{"compound": "Ti2V2C3N", "space_group": "R-3m, No. 166", "method": "r2SCAN+SOC", "theoretical band gap [eV]": 0.00}
{"compound": "HfV2Ta6C6", "space_group": "Immm, No. 71", "system": "-3.6% biaxial strain in the (010) plane, other dimensions held", "method": "PET-OMAD-S (machine-learned potential)", "strain energy per atom [meV atom⁻¹]": 63.29, "average of the two in-plane principal stresses (tension taken as positive) [GPa]": -25.02}
{"compound": "RhAgPtNiAl4", "space_group": "Pmmm, No. 47", "method": "HSE12s", "mean density of states in a window of roughly ±0.2 eV centred on EF [states/eV per atom]": 0.263}
{"compound": "SrP", "space_group": "P63/mmc, No. 194", "system": "started as NiAs type", "method": "MS-PBEl", "remark": "doubtful: it includes the strain energy of another functional's geometry", "E − E(C2/m) [meV atom⁻¹]": 294.5}
{"compound": "Ti2HfMoC4", "space_group": "C2/m, No. 12", "method": "r2SCAN", "θD from elastic constants [K]": 744.3}
{"compound": "La2Cu3ZnSn4", "space_group": "P-4m2", "system": "+1.5% biaxial strain in the (001) plane", "method": "r2SCAN", "cell volume per atom [Å^3/atom]": 22.2}
{"compound": "InN", "measured": "formation enthalpy -4.8 kcal/mol (298 K)", "method": "WC", "formation energy per atom [eV atom⁻¹]": 0.01}
{"compound": "AlGaN2", "space_group": "P3m1", "system": "+2.4% uniaxial strain along [0001], other dimensions held", "method": "PBEsol", "mean distance to the closest neighbouring atom [Å]": 1.925, "shortest N nearest-neighbour distance [Å]": 1.916, "longest N bond length in the first coordination shell [Å]": 1.989}
{"compound": "Cu2HgSiS2TeSe", "space_group": "P1, No. 1", "system": "-4.5% biaxial strain in the (001) plane", "method": "PBEsol", "cell volume per atom [Å^3/atom]": 20.9}
{"compound": "ordered Co3Al2.5Ga1.5", "space_group": "Pm, No. 6", "system": "Pm order with 58% unlike pairs", "method": "r2SCAN", "formation energy per atom [eV atom⁻¹]": -0.33}
{"compound": "LiAlSe2", "space_group": "I4/mcm, No. 140", "method": "PBEsol", "cell volume per atom [Å^3/atom]": 20.5}
{"compound": "Ga5N3O3", "space_group": "Pmm2, No. 25", "system": "on the lattice of Al5N3O3", "method": "r2SCAN", "mean distance to the closest neighbouring atom [Å]": 1.842, "avg. NN distance at the Ga site (4 neighbors) [Å]": 1.876}
{"compound": "ReNCl", "space_group": "P4/nmm, No. 129", "method": "OFR2", "theoretical band gap [eV]": 0.00}
{"compound": "Pb3CdSe2Te2", "space_group": "R-3m, No. 166", "method": "HSE06", "theoretical band gap [eV]": 1.04}
{"compound": "Ti4Co3IrAs4", "space_group": "P-43m, No. 215", "method": "PBEsol", "strong-absorption onset (α = 10 μm⁻¹) [eV]": 1.945, "optical reflectivity at a wavelength of 589 nm [%]": 57.17, "refractive index at 589 nm": 6.872, "refractive index at 193 nm": 1.588, "optical constant k at λ = 193 nm": 2.362}
{"compound": "MgIn2SnAs4", "space_group": "C2, No. 5", "method": "HSE06", "relative energy E_rel (reference: I-42m ordering) [meV atom⁻¹]": 4.597}
{"compound": "AgInS2", "space_group": "R-3m, No. 166", "system": "at 4 GPa", "measured": "AgInS2 (R-3m) at ambient pressure: volume 19.76 Å³/atom (diffraction)", "method": "PBEsol", "cell volume per atom [Å^3/atom]": 18.3}
{"compound": "Hf5AlC2", "space_group": "P-6m2, No. 187", "method": "revTPSS", "mean density of states in a window of roughly ±0.2 eV centred on EF [states/eV per atom]": 0.383}
{"compound": "ordered MgS0.25Se0.5Te0.25", "space_group": "R3m, No. 160", "method": "HSE06", "remark": "doubtful: it includes the strain energy of another functional's geometry", "formation energy per atom [eV atom⁻¹]": -1.32}
{"compound": "SrLaCu2Al12", "space_group": "I4/mmm, No. 139", "method": "PBEsol", "formation energy per atom [eV atom⁻¹]": -0.24}
{"compound": "GeSb2Se2Te2", "space_group": "R-3m", "method": "MACE-MPA-0 (machine-learned potential)", "remark": "without LO-TO splitting", "ω_max(Γ) [cm^-1]": 155}
{"compound": "Sr2PbS3", "space_group": "Immm, No. 71", "method": "PBEsol", "orientationally averaged electronic relative permittivity εr,∞": 7.029, "directionally averaged long-wavelength refractive index": 2.651}
{"compound": "Nb2GeSTe", "space_group": "P3m1, No. 156", "method": "r2SCAN+D3(BJ)", "theoretical band gap [eV]": 0.00}
{"compound": "Ta2Ir3Co3", "space_group": "Pm, No. 6", "method": "PBEsol", "optical reflectivity at a wavelength of 589 nm [%]": 58.57, "refractive index at 589 nm": 4.801, "optical constant k at λ = 589 nm": 3.563, "refractive index at 193 nm": 1.383, "optical constant k at λ = 193 nm": 2.530}